Simulation summary

Formula & Space group & System & Functional & Remark & Result & lab value \\
\hline
Ni$_{2}$P & Fm-3m & (111) surface plane, spin polarisation off & DFT-PBE & - & surface energy 1.1 J/m² & - \\
Na$_{2}$PtH$_{6}$ & Fm-3m & gap: HSE06 & the Bethe-Salpeter equation (on r2SCAN's bands, from HSE06's gap) & - & photon energy of the first bright exciton (counted from HSE06's gap) 4.81 eV & - \\
epsilon-TaN & P-62m & (11-20) surface plane & r2SCAN+rVV10 & - & surface energy 3.2 J/m² & - \\
CuZn$_{4}$ & P-3m1 & - & the learned potential PET-MAD, at its own relaxed structure and not DFT's & - & volume in a learned potential, at its own relaxed structure 13.50 Å³ per atom; formation energy in a learned potential, at its own relaxed structures -0.031 eV per atom; energy above rivals in a learned potential, at its own relaxed structures 55 meV per atom & - \\
dilute solid solution of antimony in silver held at 201 °C and +1 GPa & - & - & DFT-PBEsol & positive pressure is hydrostatic tension & solute-vacancy binding energy 0.217 eV; exchange barrier 0.499 eV; solute's relaxation volume 6.74 Å³ & - \\
CePa$_{4}$ & P4/nmm & - & DFT-r2SCAN & - & calculated band gap 0.0 eV & - \\
Br/Ge$_{2}$/H stack (1% compressive strain, 5E12 holes/cm²) & - & - & VASP (PBE, rigid bands) & - & Stark shift of the gap 39 meV; gate voltage -1.11 V; capacitance-equivalent thickness 1.54 nm & - \\
gamma-LaB$_{3}$O$_{6}$ & - & - & DFT-r2SCAN & - & density 4.96 g/cm³; energy above competing phases 1 meV/atom; cohesive energy 6.94 eV/atom & LaB3O6 (C2/c): density = 4.2 g/cm³ (single crystal, X-ray density, X-ray diffraction) \\
LiCu$_{3}$TiSe$_{4}$ & P-43m & - & DFT-r2SCAN & - & formation energy -0.8 eV per atom & - \\
CuRhTe$_{2}$ & P-3m1 & - & DFT-r2SCAN & - & formation energy -0.2 eV per atom & - \\
CsNbO$_{3}$ & P-1 & - & r2SCAN+rVV10, from the elastic constants & - & longitudinal sound speed of a polycrystal 3.39 km/s; shear sound speed of a polycrystal 1.80 km/s; Debye temperature from the elastic constants 214 K & - \\
ZnTe:As ([As] = 10^16.75 cm⁻³, growth temperature 750 °C, anion share 0.55) & - & - & VASP (PBEsol with hybrid band edges) & in holes, at the solubility limit & log10 of the doping limit per cm³ 18.35 & - \\
Ni3Te2 & P21/m & (001) surface, no spin & DFT-r2SCAN & - & work function 4.5 eV & - \\
MgCu2-type SmRu$_{2}$ & - & - & DFT-r2SCAN & - & volume 18 Å³ per atom & volume = 18.03 Å³/atom (diffraction) \\
LaMg$_{2}$Pd & Cmcm & - & r2SCAN+rVV10 & - & density 5.19 g/cm³; energy above competing phases -26 meV/atom; cohesive energy 3.59 eV/atom; states at Fermi level 0.52 per eV per atom & - \\
ScZrTaO6 & P312 & - & a learned potential, which relaxed it where DFT didn't & - & volume, as a learned potential alone relaxes it 12.00 Å³ per atom; formation energy, as a learned potential alone relaxes it -3.496 eV per atom; energy above rivals, as a learned potential alone relaxes it 132 meV per atom & - \\
HfZr$_{2}$ & C2/m & (111) surface plane & DFT-r2SCAN & - & work function 3.8 eV & - \\
TlHg$_{2}$TaO$_{6}$ & R-3 & (01-15) surface plane & r2SCAN+rVV10 & - & surface energy 1.1 J/m² & - \\
Ba$_{3}$CaTb$_{8}$Pd$_{4}$O$_{20}$ & I4 & - & DFT-r2SCAN & 4f moments left out & net magnetic moment 0.0 μB per atom & - \\
Ba$_{4}$Al$_{2}$Hf$_{2}$O$_{11}$ & P6$_{3}$/mmc & - & DFT-r2SCAN & - & energy above competing phases 40 meV/atom & - \\
NbIO$_{6}$ & R-3 & - & DFT-r2SCAN & - & formation energy -1.3 eV per atom & - \\
Heusler Ni$_{2}$MnGe & Fm-3m & - & DFT-r2SCAN & - & volume 12 Å³ per atom & - \\
CrNiSi$_{2}$ & P2$_{1}$ & - & DFT-r2SCAN & - & formation energy -0.3 eV per atom & - \\
SiC: 4H-SiC with 3 O added and 1 C removed, in charge state +2, structure 68df30 & - & - & our DFT code (PBEsol) & - & energy from the start -1.61 eV & - \\
Si, doped with 10^18.7 cm⁻³ Ga, grown at 450 °C & - & - & VASP (PBEsol) & - & log10 of the holes per cm³ 18.70; log10 of the solubility per cm³ 18.44; supersaturation 0.0588 eV & - \\
Si supercell with 1 additional In, 2 additional Si and a net charge of +2 (structure no. 867067) & - & - & DFT-r2SCAN & - & energy from the start -1.15 eV & - \\
SrAl$_{2}$S$_{4}$ & I422 & - & r2SCAN+U, at the ground state's structure & - & estimated depth of Eu²⁺'s 5d level below the conduction band 1.16 eV & - \\
zinc-doped GaSb with a dopant concentration of 10^20.1 cm⁻³, annealed at 400 °C after growth at 700 °C, an anion share of 0.8 and a hydrogen partial pressure of 10^−1 bar & - & - & VASP (PBEsol) & in holes, at the solubility limit & log10 of the doping limit per cm³ 20.76 & - \\
LiGaSnO$_{4}$ & P4$_{1}$22 & - & DFT-HSE06 & - & calculated least direct gap 4.19 eV & - \\
Ni2Ge & Pnma & (013) surface, no spin & DFT-r2SCAN & - & surface energy 1.5 J/m² & - \\
LaPtSb & F-43m & - & DFT-r2SCAN & - & volume 27 Å³ per atom & - \\
CaFe2O4-type BaEr$_{2}$O$_{4}$ & - & - & r2SCAN, with faces that a learned potential relaxed and DFT didn't & - & formation energy of a 5 nm particle, from slabs that a learned potential relaxed and DFT didn't -3.505 eV per atom & - \\